First-principles data

We ran r2SCAN on rhombohedral LiPt$_{2}$Cu$_{2}$ (R$\bar{3}$m, no. 166) and found that its heat of formation is -0.31 eV atom⁻¹.

We ran HSE06 on tetragonal Cu$_{2}$GaBSe$_{4}$ (I$\bar{4}$, no. 82) and found that its heat of formation is -0.43 eV atom⁻¹.

Experimentally, LaPO4 (P21/c) has a formation enthalpy of -1994 kJ/mol (powder, 298 K, oxide melt solution calorimetry). We ran r2SCAN on zircon-type lanthanum orthophosphate and found that its heat of formation is -3.26 eV atom⁻¹.

When hexagonal RbFeH$_{3}$ (P6$_{3}$/mmc, no. 194) is calculated with r2SCAN, the heat of formation is -0.10 eV atom⁻¹.

When rhombohedral GaAsBr (R$\bar{3}$m, no. 166) is calculated with r²SCAN+rVV10, the heat of formation is -0.56 eV atom⁻¹.

When Ag9Au7S8 (R-3m) is calculated with r2SCAN, the heat of formation is -0.14 eV atom⁻¹.

When BaPt2Al2 (P4/nmm) is calculated with r2SCAN, the heat of formation is -0.96 eV atom⁻¹.

When trigonal YZnSbTe (P3m1, no. 156) is calculated with r²SCAN+rVV10, the heat of formation is -0.71 eV atom⁻¹.

We ran r²SCAN+rVV10 on orthorhombic KNaTe$_{3}$ (Pmmn, no. 59) and found that its heat of formation is -0.75 eV atom⁻¹.

When triclinic Tl$_{4}$WMoO$_{8}$ (P1, no. 1) is calculated with r²SCAN+rVV10, the heat of formation is -1.72 eV atom⁻¹.

We ran r²SCAN+rVV10 on hexagonal TlScSe$_{2}$ (P6$_{3}$/mmc, no. 194) and found that its heat of formation is -1.43 eV atom⁻¹.

When Li2TiAgB4 (P-6m2) is calculated with r²SCAN+rVV10, the heat of formation is -0.53 eV atom⁻¹.

Experiment gives AgBr (Fm-3m) a formation enthalpy of -100.4 kJ/mol, or -0.5203 eV/atom (bromargyrite, 298 K). When rock-salt AgBr (Fm-3m) is calculated with r2SCAN, the heat of formation is -0.44 eV atom⁻¹.

We ran r2SCAN on Li2Mg2In (R-3m) and found that its heat of formation is -0.19 eV atom⁻¹.

We ran r2SCAN on Ca3Lu2Hf3O12 (Ia-3d) and found that its heat of formation is -3.56 eV atom⁻¹.

When rhombohedral Ir$_{3}$As$_{13}$ (R$\bar{3}$, no. 148) is calculated with r2SCAN, the heat of formation is -0.26 eV atom⁻¹.

We ran r²SCAN+D4 on rhombohedral ZnZrN$_{2}$ (R$\bar{3}$m, no. 166) and found that its heat of formation is -1.05 eV atom⁻¹.

We ran PBEsol on MgHf2N3 (R3m) and found that its heat of formation is -1.56 eV atom⁻¹.

When tetragonal RaBaBi (P4/nmm, no. 129) is calculated with r²SCAN+rVV10, the heat of formation is -0.94 eV atom⁻¹.

When K2Lu2HfO6 (C2/m) is calculated with r²SCAN+rVV10, the heat of formation is -3.27 eV atom⁻¹.

We ran r2SCAN on orthorhombic perovskite praseodymium cobalt oxide and found that its heat of formation is -2.49 eV atom⁻¹.

When orthorhombic Rb$_{3}$PdC$_{2}$F (Amm2, no. 38) is calculated with r²SCAN+rVV10, the heat of formation is -0.79 eV atom⁻¹.

We ran r2SCAN on monoclinic osmium digermanide (C2/m, no. 12) and found that its heat of formation is -0.06 eV atom⁻¹.

When cubic Ga$_{2}$SiF$_{6}$ (Fm$\bar{3}$m, no. 225) is calculated with r²SCAN+rVV10, the heat of formation is -2.63 eV atom⁻¹.

We ran rev-vdW-DF2 on monoclinic Hg$_{5}$O$_{3}$ (C2, no. 5) and found that its heat of formation is -0.27 eV atom⁻¹.

When Y2PdSi3 (P6/mmm) is calculated with r2SCAN, the heat of formation is -0.96 eV atom⁻¹.

When orthorhombic ThTaN$_{3}$ (Imma, no. 74) is calculated with r2SCAN, the heat of formation is -1.69 eV atom⁻¹.

We ran r2SCAN on monoclinic MgNb$_{2}$S$_{4}$ (Pm, no. 6) and found that its heat of formation is -1.44 eV atom⁻¹.

We ran PBEsol on Ir3Pd3Pt4H2 (Pmm2) and found that its heat of formation is -0.04 eV atom⁻¹.

When orthorhombic Rh$_{4}$As (Cmmm, no. 65) is calculated with r2SCAN, the heat of formation is -0.12 eV atom⁻¹.

We ran r²SCAN+rVV10 on hexagonal La$_{3}$I (P$\bar{6}$m2, no. 187) and found that its heat of formation is -0.58 eV atom⁻¹.

We ran r2SCAN on Zr3N (P63/mmc) and found that its heat of formation is -0.96 eV atom⁻¹.